- SrIrBe [Imma]: DFT (r2SCAN) ρ_calc 9.03 g/cm³, crystal binding energy relative to isolated atoms 4.29 eV per atom, density of states at the Fermi energy 0.55 per eV per atom
- Cs2MgSi4 [F-43m]: DFT (r2SCAN) formation energy -0.12 eV per atom
- Li4Co3O8 [P4132]: r2SCAN+U cell volume per atom 8.6 Å3/atom
- GaAl(PO4)2 [C2]: DFT (r2SCAN) ρ_calc 2.78 g/cm³, decomposition energy (negative if stable) 8 meV/atom, crystal binding energy relative to isolated atoms 5.57 eV per atom
- FeCr4VS8 [P2/m]: DFT (r2SCAN) ρ_calc 4.02 g/cm³, decomposition energy (negative if stable) 32 meV/atom, crystal binding energy relative to isolated atoms 4.36 eV per atom
- LiMnIrH6 [F-43m]: DFT (r2SCAN) formation energy -0.34 eV per atom
- Ta2Co2NiSi [Cmcm]: DFT (r2SCAN) ρ_calc 12.47 g/cm³, decomposition energy (negative if stable) 27 meV/atom, crystal binding energy relative to isolated atoms 6.21 eV per atom, density of states at the Fermi energy 0.78 per eV per atom
- BeSbF5 [P2_1]: DFT (r2SCAN) magnetization M 0.00 μB/atom
- NaMnO2 [I41/amd]: r2SCAN+U largest atomic magnetic moment 3.35 μB, volume magnetization μ0M 0.00 T, energy of the lowest non-ferromagnetic order relative to the ferromagnetic state -45 meV per magnetic atom [measured: NaMnO2 (C2/m): ordered moment = 2.92 μB (for Mn, neutron powder diffraction)]
- TaMn3Al2 [I4/mmm]: DFT (r2SCAN) ρ_calc 7.61 g/cm³, decomposition energy (negative if stable) 21 meV/atom, crystal binding energy relative to isolated atoms 4.39 eV per atom, density of states at the Fermi energy 0.37 per eV per atom
- GaNbO4 (gallium orthoniobate) [P-42_1m]: DFT (r2SCAN) ρ_calc 5.78 g/cm³, crystal binding energy relative to isolated atoms 5.96 eV per atom
- CuFeS2 (copper iron disulfide) [P-1]: DFT (r2SCAN) cell volume per atom 18.3 Å3/atom [measured: CuFeS2 (I-42d): volume = 18.22 Å³/atom (diffraction)]
- Cu4Ni5O9 [C2/m]: PET-OMat, harmonic, on a structure that the potential relaxed and DFT didn't lowest Γ-point optical phonon frequency from a machine-learned potential (negative if imaginary) 29 cm-1, highest Γ-point phonon frequency without LO-TO splitting (machine-learning potential) 538 cm-1, phonon ω_min over cell-doubling q (ML potential, < 0 if imaginary) 15 cm-1, wavenumber of the largest imaginary mode from a machine-learned force field (written as negative, 0 if absent) 0 cm-1, maximum phonon frequency (machine-learning potential) 549 cm-1, mean phonon frequency ⟨ω⟩ (MLIP) 300 cm-1
- BiHfTaO6 [Pna2_1]: DFT (r2SCAN) magnetization M 0.00 μB/atom
- KMoO(PO4)Cl [P4/nmm]: r2SCAN+U largest atomic magnetic moment 0.42 μB, volume magnetization μ0M 0.00 T, energy of the lowest non-ferromagnetic order relative to the ferromagnetic state -2 meV per magnetic atom [measured: KMoO(PO4)Cl (C2/m): ordered moment = 0.54 μB (for Mo, 1.5 K, neutron powder diffraction)]
- LuAl3Se6 [P-31c]: r2SCAN+rVV10 magnetization M 0.00 μB/atom
- LaRhIn2 [Cmcm]: DFT (PBE) shear modulus μ 25.3 GPa, Young's modulus (Y) 68 GPa
- Li2AlGe [Fm-3m]: DFT (r2SCAN) magnetization M 0.00 μB/atom
- Rh2GeSi [P2_1/m]: DFT (r2SCAN) cell volume per atom 14.4 Å3/atom
- Ca2CuNiN2 [P4_2/mnm]: DFT (r2SCAN) largest atomic magnetic moment 0.64 μB, volume magnetization μ0M 0.13 T, absolute value of the spin polarization at EF 100 %, energy of the lowest non-ferromagnetic order relative to the ferromagnetic state 9 meV per magnetic atom
- PtTe2I [P2/m]: r2SCAN+rVV10 formation energy -0.31 eV per atom
- KAlO2 (potassium metaaluminate) [I-42d]: DFT (r2SCAN) magnetization M 0.00 μB/atom
- KZnP [P2_13]: HSEsol formation energy -0.41 eV per atom
- ScIn [Pm-3m]: DFT (PBE) magnetization M 0.00 μB/atom
- TiCu4Be [P-6m2]: DFT (r2SCAN) ρ_calc 7.24 g/cm³, decomposition energy (negative if stable) 97 meV/atom, crystal binding energy relative to isolated atoms 4.04 eV per atom, density of states at the Fermi energy 0.59 per eV per atom
- CoVO3 [P-1]: r2SCAN+U magnetization M 0.00 μB/atom
- Rb2HgSe2 [Ibam]: hybrid DFT (HSE06) theoretical minimum direct band gap 2.16 eV
- CuAuTe4 [P2/c]: r2SCAN+rVV10 formation energy -0.07 eV per atom
- Mg3MnO4 [Pmn2_1]: r2SCAN+rVV10 formation energy -2.63 eV per atom
- MgPt [Pm-3m]: DFT (r2SCAN) cell volume per atom 15.4 Å3/atom
- PbAu2(CN)4 [P4/mmm]: DFT (r2SCAN) ρ_calc 5.96 g/cm³, decomposition energy (negative if stable) 340 meV/atom, crystal binding energy relative to isolated atoms 5.07 eV per atom
- NiC4N3 [Fmmm]: r2SCAN+rVV10 formation energy 0.48 eV per atom